Computed values

hexagonal ZnTe [P63mc, no. 186] | PBEsol | heat of formation: -0.39 eV per atom [experiment: ZnTe (F-43m): formation enthalpy = -119.2 kJ/mol (experimental value from handbooks)]
LiMgAgSn [F-43m, no. 216] | PET-OMAD-S (machine-learned potential) | lowest q = 0 optical phonon frequency ν_opt (minus sign if imaginary): 111.9 1/cm
rutile HfO2 | HSE06@PBE | calculated Eg^dir: 5.804 eV [experiment: HfO2 (monoclinic, P21/c): smallest direct gap = 5.61 eV (powder, 300 K, diffuse reflectance)]
YScAlN3 [P3m1, no. 156], biaxially strained by -3% in the (0001) plane | HSEsol | calculated Eg^dir: 2.374 eV
Be [P63/mmc, no. 194] | PBE | calculated Eg: 0.00 eV [experiment: band gap = 0 eV (a metal, no gap)]
Si2GeSn [Pmm2, no. 25], biaxially strained by +2.25% in the (001) plane | LDA | energy relative to the unstrained structure: 8.692 meV per atom | direction-averaged in-plane stress σip (positive for tension): 2.595 GPa
Ti2AlC MAX phase [P63/mmc, no. 194], biaxially strained by +1.5% in the (0001) plane, cell otherwise fixed | PBEsol | mean nearest-neighbor separation: 2.304 Å | smallest first-neighbour distance of aluminum: 2.895 Å | largest Al–ligand distance in the first coordination shell: 3.083 Å
wurtzite CdS [P63mc], at 2 GPa | PBEsol | lowest q = 0 optical phonon frequency ν_opt (minus sign if imaginary): 37.16 1/cm | mean κ_lat (T = 300 K): 10.74 W m-1 K-1 | lattice thermal conductivity perpendicular to the c axis at 300 K: 10.43 W m-1 K-1 | c-axis phonon thermal conductivity κph at T = 300 K: 11.36 W m-1 K-1 | isotropic average of the lattice thermal conductivity tensor at 300 K in the absence of isotopic disorder: 11.22 W m-1 K-1 [experiment: CdS (P63mc) at ambient pressure: thermal conductivity = 16 W/(m K) (300 K); CdS (greenockite, P63mc) at ambient pressure: thermal conductivity = 14 W/(m K) (in the basal plane), thermal conductivity = 16 W/(m K) (along c)]
YZnPb [F-43m, no. 216], at the lattice parameters of YAuPb | PBEsol | mean nearest-neighbor separation: 2.917 Å | average distance from the Zn site to its 8 nearest neighbors: 2.917 Å
HfWAlC [P-6m2, no. 187] | PET-OMAD-S (machine-learned potential) | heat of formation: -0.41 eV per atom
Nb4Al2CN [P-3m1, no. 164] | PBEsol | elastic constant C33: 299.9 GPa | elastic constant C44: 143.3 GPa | polycrystalline Poisson's ratio ν (Hill average): 0.267 | longitudinal sound velocity vl (polycrystalline): 6.843 km s⁻¹ | transverse wave speed cT in a polycrystalline solid: 3.858 km s⁻¹ | elastic Debye temperature θD: 529.3 K
TiMoC [P3m1] | revPBE | V/N: 12.8 Å3/atom
wurtzite SiC | GFN1-xTB (tight binding) | average electron effective mass: 0.55 m₀ [experiment: SiC (α, P63mc): electron mass = 0.6 m_e (averaged effective mass)]
ZrMoSi2 [R-3m, no. 166] | r²SCAN | elastic constant C13: 124.8 GPa | elastic constant C33: 179.1 GPa | elastic constant C44: 98.14 GPa | polarization-averaged intraband plasma energy: 3.730 eV | basal-plane Drude plasma energy ħω_p: 4.228 eV | Drude ħω_p (c-axis component): 2.445 eV
LiCu [P4/mmm] | PBE | density of states within about 0.4 eV of the Fermi energy: 0.334 states/eV per atom
WSiC2 [P3m1, no. 156] | revTPSS | calculated Eg: 0.00 eV
NaSbN2 [R-3m, no. 166] | PBEsol | elastic constant C13: 28.47 GPa | elastic constant C33: 163.1 GPa | elastic constant C44: 42.10 GPa | polycrystalline Poisson's ratio ν (Hill average): 0.221 | longitudinal sound velocity vl (polycrystalline): 6.036 km s⁻¹ | transverse wave speed cT in a polycrystalline solid: 3.613 km s⁻¹
tetragonal BaWO4 | PBEsol | B0: 63 GPa [experiment: bulk modulus = 57 GPa]
LiF | SCAN | V/N: 8.0 Å3/atom [experiment: volume = 8.17 Å³/atom (diffraction)]
zinc-blende InP [F-43m] | PET-MAD-S 1.6+D3(BJ) (machine-learned potential) | mean κ_lat (T = 300 K): 70.53 W m-1 K-1 | isotropic average of the lattice thermal conductivity tensor at 300 K in the absence of isotopic disorder: 71.26 W m-1 K-1 [experiment: thermal conductivity = 70 W/(m K) (zincblende, 298 K)]
MgO, biaxially strained by +2.4% in the (001) plane | HSE06@PBE | calculated Eg^dir: 6.074 eV [experiment: unstrained MgO (Fm-3m): band gap = 7.8 eV]
W2Si3 [I4/mmm, no. 139] | PBEsol | density of states within about 0.2 eV of the Fermi energy: 0.566 states/eV per atom | polarization-averaged intraband plasma energy: 5.341 eV | basal-plane Drude plasma energy ħω_p: 5.541 eV | Drude ħω_p (c-axis component): 4.918 eV | ρ0λ averaged over transport directions: 9.336 10⁻¹⁶ Ω m² | basal-plane ρλ: 8.356 10⁻¹⁶ Ω m²
TaGa3 [I4/mmm] | PBE | density of states within about 0.2 eV of the Fermi energy: 0.215 states/eV per atom
Zn3CdO4 [Pm-3m] | PET-OMAD-S (machine-learned potential) | elastic Debye temperature θD: 450.3 K
Li3Ga2 [R-3m, no. 166], +5.4% shear deformation between [0001] and [11-20] | MACE-MPA-0 (machine-learned potential) | energy relative to the unstrained structure: 3.643 meV per atom | τ: 1.420 GPa
RbBiS2 [R-3m, no. 166] | revPBE | calculated Eg: 1.48 eV [experiment: band gap = 1.36 eV (300 K, thermal gap)]
1T-LiTiS2 [P-3m1, no. 164], biaxially strained by +1.6% in the (11-20) plane | PET-MAD-S 1.6 (machine-learned potential) | V/N: 16.2 Å3/atom [experiment: unstrained LiTiS2 (P-3m1): volume = 16.03 Å³/atom (diffraction)]
V2AlC MAX phase [P63/mmc, no. 194], P = 9 GPa | PBEsol | density of states within about 0.2 eV of the Fermi energy: 0.515 states/eV per atom
AgIn [P-6m2, no. 187] | PET-MAD-S 1.6 (machine-learned potential) (remark: without LO-TO splitting) | highest optical phonon frequency at Γ: 144 1/cm
NaInO2 [R-3m, no. 166] | optB88-vdW (remark: doubtful) | directionally averaged hole effective mass (harmonic mean): 1.603 m₀
CaWO4 [I41/amd] | PBE | V/N: 15.6 Å3/atom [experiment: CaWO4 (I41/a): volume = 13.02 Å³/atom (298 K, diffraction)]
SrCaW2O8 [I-4, no. 82] | HSE06@PBE | calculated Eg: 6.01 eV